DFT results

With GGA-PBEsol, we obtain for CdSiAs2 [R3m, no. 160] an electronic DOS in a window of about ±0.2 eV centered on the Fermi energy of 0.299 states/eV per atom.
With r2SCAN meta-GGA, we obtain for a neutral missing Ni atom (V_Ni) in intermetallic MnFeNi [P3m1, no. 156] (27-atom cell, from the pure elements) (remark: doubtful: it includes the strain energy of another functional's geometry) a formation energy E_f of -1.0 eV.
Calculations on the (1 0 0) surface plane of intermetallic PtNiAl2 [I4/mmm, no. 139] (8.3 Å film) with r2SCAN meta-GGA yield a surface energy per unit area of 1.4 J/m^2.
With GGA-PBE, we obtain for a neutral missing Ge atom (V_Ge) in TiGeO4 [Cmmm, no. 65] (24-atom cell) a net spin magnetization integrated over the cell of 4 μ_B and a largest local spin magnetic moment μ_spin of 1.053 μ_B.
Calculations on a sheet of Pt3SeS5 with r2SCAN meta-GGA (remark: doubtful: it includes the strain energy of another functional's geometry) yield an E_form of -0.4 eV atom⁻¹.
With HSEsol, we obtain for periclase (MgO) a theoretical minimum direct energy gap of 6.074 eV. Experimentally, it has a band gap of 7.7 eV (direct, optical).
With GGA-PBE, we obtain for AsSbSeTe2 [Imm2, no. 44] an electronic DOS in a window of about ±0.4 eV centered on the Fermi energy of 0.565 states/eV per atom.
Calculations on the (1 0 0) surface plane of rubidium oxide (RbO) [Immm, no. 71] (8.3 Å film) with WC yield a CBM depth below vacuum of 0.9 eV.
Calculations on SnHf2GeO8 [P2, no. 3] with r2SCAN meta-GGA yield an electron effective mass m* of 0.48 m₀.
With PBE+D3(BJ), we obtain for ZnCdC2O6 [R-3, no. 148] (remark: doubtful: it includes the strain energy of another functional's geometry) a mixing enthalpy with respect to R-3c CdCO3 and R-3c ZnCO3 of -0.273 meV atom⁻¹.
Calculations on a 2D sheet of WMoS3Se [Pm, no. 6] (2 layers) with PBE+D3(BJ) yield a cleavage energy of 0.6 J/m^2.
With GGA-PBE, we obtain for Hf on the Ti site (Hf_Ti) in B1 TiC (1 in 16) an electronic DOS in a window of about ±0.4 eV centered on the Fermi energy of 0.157 states/eV per atom.
With r2SCAN meta-GGA, we obtain for intermetallic CoPtNi [P3m1, no. 156] an electronic DOS in a window of about ±0.4 eV centered on the Fermi energy of 0.998 states/eV per atom, a spin polarisation of the electronic states near the Fermi level of -68.41 % and a largest local spin magnetic moment μ_spin of 2.032 μ_B.
With DFT-LDA, we obtain for the (11-20) surface plane of hafnium titanium carbide (HfTiC2) [R-3m, no. 166] (6.3 Å film) a surface energy per unit area of 3.9 J/m^2.
Calculations on a 2D sheet of Hf2Zr2TeSe3S4 with SevenNet-l3i5 (machine-learned potential) yield an enthalpy of mixing from the two-dimensional end members Hf2Zr2Se3S5 and Hf2Zr2Te5Se3 of the same structure type of -5.825 meV atom⁻¹.
With HSE06+D3(BJ), we obtain for the (0 1 0) surface plane of γ-AlH3 (11.0 Å film) a theoretical band-gap energy of 4.0 eV. Measurements on bulk AlH3 (R-3c) find an optical gap of 3.72 eV (powder, UV-vis diffuse reflectance absorption edge).